Simulation summary

DFT-PBE predicts that GaAs (R-3m) has a volume of 25 Å³/atom. In experiments on GaAs (F-43m), the volume is 22.59 Å³/atom (diffraction).
DFT (LDA) predicts that gallium selenide (P63/mmc) (+1% biaxial strain in the (11-20) plane) has a volume of 20 Å³/atom. In experiments on unstrained GaSe (P-6m2), the volume is 24.14 Å³/atom (diffraction).
PET-OMAD-S (machine-learned potential) gives AlGa3N4 (Cm) (Cm order with 46% unlike pairs) a volume of 11 Å³/atom.
CHGNet 0.3.0 (machine-learned potential) predicts that KNbO3 (Pm-3m) has a volume of 13 Å³/atom. In experiments on KNbO3 (P4mm), the volume is 12.98 Å³/atom (diffraction).
DFT-PBE gives Cd3SeTe2 (Imm2) (+1.5% biaxial strain in the (001) plane) a volume of 35 Å³/atom.
DFT-PBE gives MnCoB8 (P2/m) (-1.5% biaxial strain in the (001) plane) a volume of 7 Å³/atom.
DFT-PBEsol gives cesium copper trichloride (C2221) a volume of 26 Å³/atom. Experiment gives CsCuCl3 (P6122) a volume of 26.94 Å³/atom (diffraction).
AM05 gives HgCd3S3Se (P3m1) a volume of 26 Å³/atom.